r2SCAN meta-GGA predicts that HgSe2Te2Zn3 (R3m, no. 160) (uniaxial strain ε = -1% along [1-100]) has a lattice constant c of 42.11 Å, a density of 6.200 g/cm³, a mean distance to the nearest neighbour of 2.547 Å, a shortest distance from Se to its first shell of neighbours of 2.449 Å, a longest distance from Se to its first shell of neighbours of 2.633 Å and a mean transverse strain of 0.309 %.
r2SCAN meta-GGA gives CuAu-ordered GaAlAs2 (P-4m2) (-2.25% biaxial strain in the (100) plane) a lattice constant c of 5.537 Å, a density of 4.632 g/cm³, a mean distance to the nearest neighbour of 2.419 Å, a shortest distance from As to its first shell of neighbours of 2.416 Å, a longest distance from As to its first shell of neighbours of 2.447 Å and a strain normal to the (100) plane of 1.389 %.
DFT (PBEsol) gives Nb4W (I4/m, no. 87) (+0.75% biaxial strain parallel to (001)) a lattice constant c of 3.251 Å, a density of 10.74 g/cm³, a mean distance to the nearest neighbour of 2.782 Å, a shortest distance from Nb to its first shell of neighbours of 2.771 Å, a longest distance from Nb to its first shell of neighbours of 3.311 Å and a strain normal to the (001) plane of -0.907 %.
HSE06 hybrid DFT predicts that lithium peroxide (P42/mnm, no. 136) (uniaxial strain ε = +1.6% along [100]) has a lattice constant c of 3.396 Å, a density of 1.964 g/cm³, a mean distance to the nearest neighbour of 1.694 Å, a shortest distance from Li to its first shell of neighbours of 1.907 Å, a longest distance from Li to its first shell of neighbours of 1.922 Å and a mean transverse strain of -0.736 %. As measured, unstrained LiO (hexagonal, P63/mmc) has a density of 2.36 g/cm³.
r2SCAN meta-GGA gives CeCoSi3 (Fmm2, no. 42) a lattice constant c of 9.467 Å, a density of 5.922 g/cm³, a mean distance to the nearest neighbour of 2.391 Å and a mean distance from Si to its nearest neighbour of 2.246 Å.
r2SCAN meta-GGA gives CaCdSi (Cmcm, no. 63) (remark: doubtful: two programs disagree under PBEsol) a lattice constant c of 8.107 Å.
r2SCAN meta-GGA predicts that 211 MAX phase vanadium aluminum carbide (-1.5% biaxial strain parallel to (10-10)) has a lattice constant c of 12.92 Å, a density of 5.056 g/cm³, a mean distance to the nearest neighbour of 2.168 Å, a shortest distance from V to its first shell of neighbours of 1.996 Å, a longest distance from V to its first shell of neighbours of 2.014 Å and a strain normal to the (10-10) plane of 0.876 %. As measured, unstrained V2AlC (MAX phase, P63/mmc) has c = 13.15 Å. As measured, unstrained V2AlC (P63/mmc) has a density of 4.81 g/cm³ (polycrystal).
HSE06 hybrid DFT gives AsBSi2 (I-42d, no. 122) (+1% biaxial strain parallel to (100)) a lattice constant c of 10.13 Å, a density of 3.598 g/cm³, a mean distance to the nearest neighbour of 2.123 Å, a shortest distance from Si to its first shell of neighbours of 2.032 Å, a longest distance from Si to its first shell of neighbours of 2.034 Å and a strain normal to the (100) plane of -0.625 %.
r2SCAN meta-GGA gives BaPt3 (R-3m, no. 166) (uniaxial strain ε = -4.5% along [11-20]) a lattice constant c of 16.32 Å, a density of 12.53 g/cm³, a mean distance to the nearest neighbour of 2.701 Å, a shortest distance from Pt to its first shell of neighbours of 2.591 Å, a longest distance from Pt to its first shell of neighbours of 3.032 Å and a mean transverse strain of 0.925 %.
r2SCAN meta-GGA predicts that SrLa2HfO6 (R-3) (remark: doubtful: two programs disagree under PBEsol) has a lattice constant c of 14.62 Å.
HSE06 hybrid DFT gives Cd2HfO6Sn (R3, no. 146) (remark: doubtful: two programs disagree under PBEsol) a lattice constant c of 14.25 Å.
HSE06 hybrid DFT predicts that BiCsF6Tl2 (R3, no. 146) (remark: doubtful: two programs disagree under PBEsol) has a lattice constant c of 16.86 Å.
DFT (PBEsol) gives Al4GeIr5 (P4/mmm, no. 123) (uniaxial strain ε = +1% along [110]) (remark: doubtful: the k-mesh, or the interpolation on it, may be too coarse) a lattice constant c of 15.66 Å and a mean transverse strain of -0.372 %.
HSE06+D3 gives BrILa2S2 (Pmm2, no. 25) (remark: doubtful: two programs disagree under rVV10) a lattice constant c of 8.997 Å.
HSE06 hybrid DFT predicts that chalcopyrite CdSiAs2 (I-42d) (+2% biaxial strain in the (100) plane) has a lattice constant c of 11.18 Å, a density of 4.925 g/cm³, a mean distance to the nearest neighbour of 2.451 Å, a shortest distance from Cd to its first shell of neighbours of 2.663 Å, a longest distance from Cd to its first shell of neighbours of 2.670 Å and a strain normal to the (100) plane of -1.947 %. When unstrained CdSiAs2 (I-42d) is measured, a = 5.885, c = 10.881 Å (experimental value quoted from earlier work). When unstrained CdSiAs2 (chalcopyrite, I-42d) is measured, the density is 5.117 g/cm³ (X-ray).
r2SCAN meta-GGA predicts that CdMgSTe (Pmm2, no. 25) (-2.25% biaxial strain parallel to (100)) has a lattice constant c of 5.926 Å, a density of 4.366 g/cm³, a mean distance to the nearest neighbour of 2.565 Å, a shortest distance from S to its first shell of neighbours of 2.461 Å and a longest distance from S to its first shell of neighbours of 2.591 Å.
r2SCAN meta-GGA gives 4H-silicon carbide (-1% biaxial strain parallel to (10-10)) a lattice constant c of 9.973 Å, a density of 3.280 g/cm³, a mean distance to the nearest neighbour of 1.872 Å, a shortest distance from C to its first shell of neighbours of 1.871 Å, a longest distance from C to its first shell of neighbours of 1.881 Å and a strain normal to the (10-10) plane of 0.309 %. Experiment gives unstrained SiC (4-layer polytype, P63mc) a density of 3.19 g/cm³ (ceramic, sintered, mixed 4H/6H, powder with 0.22 wt% O). Experiment gives unstrained SiC (4H, P63mc) a = 3.073, c = 10.115 Å.
r2SCAN+D3(BJ) predicts that Br6K2Th (P-31m, no. 162) (uniaxial strain ε = +1% along [11-20]) has a lattice constant c of 6.384 Å, a density of 3.646 g/cm³, a mean distance to the nearest neighbour of 2.945 Å, a shortest distance from K to its first shell of neighbours of 3.269 Å, a longest distance from K to its first shell of neighbours of 3.281 Å and a mean transverse strain of -0.305 %.
r2SCAN+D3(BJ) gives tantalum tetrafluoride (I4/mmm, no. 139) (-3% biaxial strain parallel to (001)) (remark: doubtful) a lattice constant c of 7.815 Å and a strain normal to the (001) plane of -0.875 %.
r2SCAN meta-GGA predicts that trigonal silver dicyanamide (AgC2N3) has a lattice constant c of 23.85 Å, a density of 3.365 g/cm³, a mean distance to the nearest neighbour of 1.334 Å, a shortest distance from N to its first shell of neighbours of 1.167 Å and a longest distance from N to its first shell of neighbours of 1.283 Å. Measurements on it find a = 3.599, c = 22.859 Å (single crystal, 293 K, single-crystal X-ray diffraction).
r2SCAN meta-GGA gives wurtzite beryllia (+2% biaxial strain parallel to (10-10)) a lattice constant c of 4.463 Å, a density of 2.928 g/cm³, a mean distance to the nearest neighbour of 1.646 Å, a shortest distance from Be to its first shell of neighbours of 1.646 Å, a longest distance from Be to its first shell of neighbours of 1.684 Å and a strain normal to the (10-10) plane of -0.877 %. In experiments on unstrained BeO (alpha, P63mc), the density is 3.03 g/cm³ (300 K). In experiments on unstrained BeO (hexagonal, P63mc), a = 2.7, c = 4.384 Å.
r2SCAN meta-GGA predicts that Hg2SeTe3Zn2 (P3m1, no. 156) (-0.8% biaxial strain parallel to (10-10)) has a lattice constant c of 14.44 Å, a density of 6.809 g/cm³, a mean distance to the nearest neighbour of 2.652 Å, a shortest distance from Zn to its first shell of neighbours of 2.637 Å, a longest distance from Zn to its first shell of neighbours of 2.682 Å and a strain normal to the (10-10) plane of 0.810 %.
DFT (PBEsol) predicts that Si2GeSn (P3m1) (-1% biaxial strain in the (10-10) plane) has a lattice constant c of 6.677 Å, a density of 4.358 g/cm³, a mean distance to the nearest neighbour of 2.437 Å, a shortest distance from Ge to its first shell of neighbours of 2.386 Å, a longest distance from Ge to its first shell of neighbours of 2.553 Å and a strain normal to the (10-10) plane of 0.712 %.
r2SCAN meta-GGA gives Al2Se2Te (I41md, no. 109) (uniaxial strain ε = -3% along [100]) a lattice constant c of 10.88 Å, a density of 3.970 g/cm³, a mean distance to the nearest neighbour of 2.445 Å, a shortest distance from Te to its first shell of neighbours of 2.553 Å, a longest distance from Te to its first shell of neighbours of 2.571 Å and a mean transverse strain of 0.570 %.